| Formula | Symmetry | System | experimental value | Method | Remark | Result |
|---|---|---|---|---|---|---|
| HfRhPdSn | F-43m | - | - | SevenNet-0 (machine-learned potential) | without LO-TO splitting | highest optical phonon frequency at Γ 133 cm⁻¹ |
| GaAl2BP4 | Pmm2 | - | - | SOGGA11-X | - | calculated electronic band gap 3.55 eV |
| CdNi2Ga | P4/mmm | - | - | r2SCAN+rVV10 | - | calculated electronic band gap 0.00 eV |
| MgCd2STe2 | P3m1 | - | - | PBEsol | - | elastic tensor component C13 29.33 GPa; elastic tensor component C33 72.07 GPa; elastic tensor component C44 12.12 GPa; Poisson's ratio (Hill) 0.349; aggregate compressional wave velocity VP 3.580 km/s; polycrystalline shear wave velocity 1.723 km/s |
| hexagonal diamond silicon | P63/mmc | biaxial ε∥ = -2%, (11-20) plane | unstrained Si (4-layer polytype, P63/mmc): highest zone-centre phonon = 516 cm⁻¹ (powder, Raman at room temperature) | SCC-DFTB (tight binding) | without LO-TO splitting | highest optical phonon frequency at Γ 515 cm⁻¹ |
| SrNi2Ge2 | I4/mmm | - | - | r2SCAN | - | ρ0 × λ (∥ c) 14.40 10⁻¹⁶ Ω m² |
| Ga2SiS | I-42d | [100] axis strained uniaxially by -1% | - | PBEsol | without LO-TO splitting | highest optical phonon frequency at Γ 404 cm⁻¹ |
| Hg2SeTe | R3m | - | - | PET-MAD-S 1.6 (machine-learned potential) | without LO-TO splitting | highest optical phonon frequency at Γ 170 cm⁻¹ |
| BaCu2GeS3Se | P1 | biaxial ε∥ = +2%, (100) plane | - | PBEsol | - | V/N 22.7 Å³ per atom |
| LaNiAl3 | I4mm | - | - | r2SCAN | - | crystal density 4.806 g/cm3; average nearest-neighbor distance ⟨dNN⟩ 2.555 Å; unit-cell edge length a 4.284 Å; c 10.49 Å; average Ni-site bond length (5 nearest neighbors) 2.413 Å |
| TaV2C2 | Immm | - | - | LDA | - | ΔEf -0.59 eV per atom |
| TiCl2 | R3m | - | - | r2SCAN+D3(BJ) | without LO-TO splitting | highest optical phonon frequency at Γ 401 cm⁻¹ |
| Mg2HgN2 | I4/mmm | - | - | PBEsol | - | DOS within ~0.2 eV of EF 0.227 states/eV per atom |
| CuAl3Ga2O8 | Imm2 | - | - | LDA | doubtful: it includes the strain energy of another functional's geometry | ΔEf -2.52 eV per atom |
| ordered Ta0.5Nb0.5Mo3 | P4/mmm | - | - | PBEsol | - | DOS within ~0.2 eV of EF 0.473 states/eV per atom; shear modulus (VRH average) 114.2 GPa; E_Hill 298.9 GPa; elastic tensor component C11 405.2 GPa; elastic tensor component C12 218.2 GPa; elastic tensor component C13 156.3 GPa |
| Cs2TeCl4IBr | I4mm | - | - | PBEsol | - | directionally averaged hole effective mass (harmonic mean) 1.443 mₑ; shear modulus (VRH average) 5.89 GPa; E_Hill 14.95 GPa; maximum phonon frequency at Γ (simulation cell) 259.9 cm⁻¹; ΔH_mix relative to Cs2TeCl4Br2 (I4/mmm) and Cs2TeCl4I2 (I4/mmm) 3.052 meV per atom; Poisson's ratio (Hill) 0.268 |